DFT results

Formula & Symmetry & System & Functional & Remark & Valence band maximum below the vacuum level [eV] & measured \\
\hline
monoclinic HfSnS$_3$Se & Cm & 2D sheet, layer number N = 1 & vdW-DF-cx & doubtful & 6.3 & - \\
In3Ga2PAs4 & R3m & (11-20) surface, 6.3 Å film & vdW-DF & - & 5.1 & - \\
rhombohedral GeSb$_2$Se$_4$ (11$\bar{2}$0) & R$\bar{3}$m & 3.9 Å slab & DFT-PBEsol & - & 5.2 & - \\
chalcopyrite cadmium germanium arsenide (110) & - & 12.6 Å slab & DFT-PBEsol & - & 5.0 & - \\
wurtzite magnesium telluride (10$\bar{1}$0) & - & 7.9 Å slab & PBE+D3 & - & 5.9 & - \\
WZ aluminum arsenide (10$\bar{1}$0) & - & 3.5 Å slab & r2SCAN+D3(BJ) & - & 5.9 & AlAs (F-43m): ionisation energy 6 eV \\
monoclinic Cd$_4$S$_3$Se (010) & Cm & 4.2 Å slab & DFT-PBE & - & 6.1 & - \\
rhombohedral WSSe & R3m & 2D sheet, layer number N = 1 & PBE+D3(BJ) & doubtful & 5.0 & - \\
CuCl & - & (110) film, about 9 Å thick, with Br for the outermost Cl & MS2 & - & 5.2 & - \\
orthorhombic SnSiO$_4$ (100) & Pmn2$_1$ & 7.4 Å slab & HSE06@PBE & - & 7.9 & - \\
stishovite (silica) & P4$_2$/mnm & (110) surface, 11.8 Å slab & PBE+D3(BJ) & - & 7.8 & SiO2 (amorphous): ionisation energy 9.4 eV \\
HfZrO4 & P21/m & (010) surface, 5.4 Å film & DFT-PBE & - & 5.9 & - \\
γ-indium monoselenide & R3m & 2D sheet, layer number N = 1 & PBE+D3(BJ) & - & 6.0 & - \\
HgMgTe2 & R3m & (11-20) surface, 4.6 Å film & DFT-PBEsol & - & 5.5 & - \\
trigonal AgCuCl$_2$ (11$\bar{2}$0) & P3m1 & 7.9 Å slab & PBE+D3 & - & 5.4 & - \\
rhombohedral BiScSe$_2$Te & R3m & 2D sheet, 2-layer & DFT-r2SCAN & doubtful & 6.0 & - \\
hexagonal GaSe (gallium selenide) & P$\bar{6}$m2 & 2D sheet, layer number N = 1 & r2SCAN+D3(BJ) & - & 6.2 & GaSe (P-6m2): ionisation energy 5.4 eV (ultraviolet photoemission in ultrahigh vacuum) \\
rhombohedral CsRbI$_2$ (11$\bar{2}$0) & R$\bar{3}$m & 5.4 Å slab & DFT-PBE & - & 5.4 & - \\
monoclinic Al$_5$GaSb$_6$ (010) & Cm & 6.6 Å slab & DFT-r2SCAN & - & 5.0 & - \\
In3GaSe4 & Pm & sheet, 2 layers & PBE+D3(BJ) & doubtful & 5.5 & - \\
In$_3$GaS$_4$ & - & 2D sheet & RPBE & doubtful & 6.4 & - \\
monoclinic MgPb$_3$I$_8$ & P2/m & 2D sheet, layer number N = 1 & PBE0@PBE & - & 7.0 & - \\
SnGeSb4Se8 & Cm & sheet, 1 layer & DFT (LDA) & doubtful & 5.0 & - \\
monoclinic Sn$_2$BiSb$_3$Te$_8$ & Pm & 2D sheet, 2-layer & rev-vdW-DF2 & - & 4.9 & - \\
orthorhombic calcium chloride (010) & Pnnm & 19.2 Å slab & DFT-r2SCAN & - & 8.1 & - \\
monoclinic zirconia (010) & - & 10.5 Å slab & HSE06@PBE & - & 4.9 & - \\
tetragonal hafnium oxide (100) & - & 5.3 Å slab & DFT-PBEsol & - & 4.6 & - \\
tetragonal InAlN$_2$ (110) & I$\bar{4}$2d & 6.6 Å slab & DFT-PBE & - & 5.2 & - \\
orthorhombic Ga$_3$AsSb$_2$ (010) & Imm2 & 6.4 Å slab & DFT-PBE & - & 4.8 & - \\
hexagonal WS$_2$ (tungsten disulfide) & P6$_3$/mmc & 2D sheet, layer number N = 1 & rVV10 & - & 5.8 & WS2 (R3m): ionisation energy 5.74 eV (film, 1 layer) \\
monoclinic Ga$_5$AlAs$_6$ (010) & Cm & 6.1 Å slab & DFT-PBE & - & 5.1 & - \\
BN (boron nitride) & - & Ge incorporated on the B sublattice ($\mathrm{Ge_{B}}$) in a sheet, 1 in every 16 substituted & DFT-PBE & doubtful & 5.0 & - \\